Calculated properties

PBEsol+D3(BJ) run on ordered CuIn0.75Al0.25Se2 in P1, Sn(In) (site 3 of 3), substitution level 1/6 finished: calculated widest gap near the Fermi level = 0.288 eV, calculated gap between filled and empty levels = 0.000 eV; vs lab value: CuIn0.75Al0.25Se2 (alloy, I-42d): band gap 1.25 eV (film, long-wavelength edge of solar-cell quantum efficiency)
GW (G0W0 from r2SCAN) run on S in P32, Co substituting for S (site 2 of 2), 1 in 27 finished: calculated widest gap near the Fermi level = 2.011 eV, calculated gap between filled and empty levels = 2.011 eV; vs lab value: undoped S (orthorhombic, Fddd): band gap 2.6 eV
DFT-HSE06 run on Al2NP in Pmc21 finished: calculated widest gap near the Fermi level = 1.361 eV, calculated gap between filled and empty levels = 1.361 eV
PBE0-1/3 run on lanthanum bismuth aluminum oxide (LaBiAl2O6) in R3, La(Al)^× (site 2 of 2), 40 atoms per supercell finished: calculated widest gap near the Fermi level = 5.413 eV, calculated gap between filled and empty levels = 5.413 eV
HISS run on In3Ga4P4As3 in R3m, Sb(P) (next to 4 In), substitution level 1/12 finished: calculated widest gap near the Fermi level = 1.069 eV, calculated gap between filled and empty levels = 1.069 eV
DD-r2SCANH run on FrSrF3 in Pm-3m finished: calculated widest gap near the Fermi level = 11.08 eV, calculated gap between filled and empty levels = 11.08 eV
DFT-HSE06 run on zinc bismuth indium sulfide (ZnBiInS4) in Imma, Vac(Zn)^×, 28 atoms per supercell (remark: doubtful: the moment doesn't fit the electron count, so bands are partly filled on this k-mesh) finished: calculated widest gap near the Fermi level = 1.072 eV, calculated gap between filled and empty levels = 0.000 eV, net spin moment of the cell = 1.75 μB, largest spin moment on one atom = 0.157 μB
DFT-HSE06 run on ZnInNO in Pca21, In(Zn)^×, 32 atoms per supercell finished: calculated widest gap near the Fermi level = 1.019 eV, calculated gap between filled and empty levels = 0.000 eV
DFT-r2SCAN run on strontium lanthanum tin oxide (SrLa2SnO6) in R-3, Ba(Sr), substitution level 1/4 finished: calculated widest gap near the Fermi level = 4.260 eV, calculated gap between filled and empty levels = 4.260 eV
N12 run on gold gallium telluride (AuGaTe2) in P1, Au(Ga)^× (next to 1 Au and 4 Te), 32 atoms per supercell finished: calculated widest gap near the Fermi level = 0.252 eV, calculated gap between filled and empty levels = 0.039 eV
LC-ωPBE run on CdO in P63mc, neutral O vacancy (site 2 of 2), 32-atom cell finished: calculated widest gap near the Fermi level = 5.220 eV, calculated gap between filled and empty levels = 5.220 eV; vs lab value: undoped CdO (Fm-3m): optical gap 2.2 eV
DFT-HSE06 run on Cu2ZnGeTe4 in I-4, S(Te), substitution level 1/16 (remark: doubtful) finished: calculated widest gap near the Fermi level = 0.598 eV
DFT-r2SCAN run on Ag2SiS3 in Cmc21, Sn(Si), substitution level 1/6 finished: calculated widest gap near the Fermi level = 1.304 eV, calculated gap between filled and empty levels = 1.304 eV
DSH run on Rh2O3(II)-type aluminium oxide, H(O) (site 1 of 2), substitution level 1/24 finished: calculated widest gap near the Fermi level = 5.506 eV, calculated gap between filled and empty levels = 2.920 eV, net spin moment of the cell = 1 μB, largest spin moment on one atom = 0.129 μB; vs lab value: undoped Al2O3 (sapphire, R-3c): band gap 9.0 eV
DFT-HSE06 run on Y2NiF8 in C2/m, neutral F vacancy (next to 1 Ni and 1 Y), 33-atom cell finished: calculated widest gap near the Fermi level = 2.115 eV, calculated gap between filled and empty levels = 2.115 eV, net spin moment of the cell = 5 μB, largest spin moment on one atom = 1.792 μB
DFT-PBEsol run on double perovskite Ba2CdWO6, Vac(O)^×, 30 atoms per supercell finished: calculated widest gap near the Fermi level = 1.140 eV, calculated gap between filled and empty levels = 1.108 eV
DFT (LDA) run on SnSb2Te4 in R-3m, Hf(Sb), substitution level 1/8 finished: calculated widest gap near the Fermi level = 0.507 eV, calculated gap between filled and empty levels = 0.000 eV
r2SCAN+D3(BJ) run on Hf3SiO8 in P-43m, Bi(Si), substitution level 1/4 finished: calculated widest gap near the Fermi level = 2.239 eV, calculated gap between filled and empty levels = 0.481 eV
r2SCAN50 run on La2ZnTiO6 (lanthanum zinc titanate) in P21/c finished: calculated widest gap near the Fermi level = 8.255 eV, calculated gap between filled and empty levels = 8.255 eV; vs lab value: band gap 3.9 eV (powder, diffuse reflectance)
SOGGA run on Cd2Zn4S5Se in Pm, Bi(Cd) (next to 4 S), substitution level 1/4 finished: calculated widest gap near the Fermi level = 0.927 eV, calculated gap between filled and empty levels = 0.000 eV
DFT-HSE06 run on Mg2Pb4S5Se in Pmm2, neutral S vacancy (site 2 of 5), 24-atom cell finished: calculated widest gap near the Fermi level = 0.559 eV, calculated gap between filled and empty levels = 0.559 eV
DFT-HSE06 run on Cd5HgS3Se3 in Cm, Vac(Se)^× (site 3 of 3), 36 atoms per supercell finished: calculated widest gap near the Fermi level = 1.731 eV, calculated gap between filled and empty levels = 1.731 eV
DFT-HSE06 run on Zn2SeTe in P3m1, Ga substituting for Zn (next to 1 Se and 3 Te), 1 in 18 finished: calculated widest gap near the Fermi level = 1.412 eV, calculated gap between filled and empty levels = 0.000 eV; vs lab value: undoped ZnSe0.5Te0.5 (alloy, F-43m): band gap 2.12 eV
DFT-PBEsol run on Mn2FeC6N6 in P-31m, Vac(N)^×, 30 atoms per supercell finished: calculated widest gap near the Fermi level = 1.054 eV, calculated gap between filled and empty levels = 1.054 eV
DFT-HSE06 run on yttrium zinc manganese oxide (Y2ZnMnO6) in C2/m, vanadium substitutional on manganese, substitution level 1/4 finished: calculated widest gap near the Fermi level = 2.698 eV, calculated gap between filled and empty levels = 2.698 eV, net spin moment of the cell = 10 μB, largest spin moment on one atom = 2.735 μB
DFT-r2SCAN run on strontium zinc phosphide (Sr2Zn2P3) in P-1, Pb(P) (4-fold site), substitution level 1/12 finished: calculated widest gap near the Fermi level = 0.286 eV, calculated gap between filled and empty levels = 0.000 eV
DFT-r2SCAN run on manganese iron tantalum oxide (Mn2FeTaO6) in R3, Vac(Fe)^×, 40 atoms per supercell finished: calculated widest gap near the Fermi level = 0.233 eV, calculated gap between filled and empty levels = 0.000 eV
B3LYP run on barium magnesium copper antimonide (Ba3Mg2Cu2Sb4) in P-3m1 finished: calculated widest gap near the Fermi level = 1.202 eV, calculated gap between filled and empty levels = 1.202 eV
DFT-r2SCAN run on rubidium sodium chromium fluoride (Rb2NaCrF6) in Fm-3m finished: calculated widest gap near the Fermi level = 3.573 eV, calculated gap between filled and empty levels = 3.573 eV
r2SCANh run on epsilon-molybdic oxide, Si(Mo), substitution level 1/8 finished: calculated widest gap near the Fermi level = 2.040 eV, calculated gap between filled and empty levels = 2.040 eV, net spin moment of the cell = 2 μB, largest spin moment on one atom = 1.068 μB; vs lab value: undoped MoO3 (orthorhombic alpha-MoO3, Pnma): band gap 3.2 eV
r2SCAN+SOC run on InGaBP3 in Imm2, Ga(P)^× (next to 2 B), 30 atoms per supercell finished: calculated widest gap near the Fermi level = 0.445 eV, calculated gap between filled and empty levels = 0.445 eV
HSE12s run on Ca2SnO4 (dicalcium stannate) in Pbam, Ti(Sn), substitution level 1/4 finished: calculated widest gap near the Fermi level = 4.843 eV, calculated gap between filled and empty levels = 4.843 eV; vs lab value: undoped Ca2SnO4 (Pbam): band gap 5.05 eV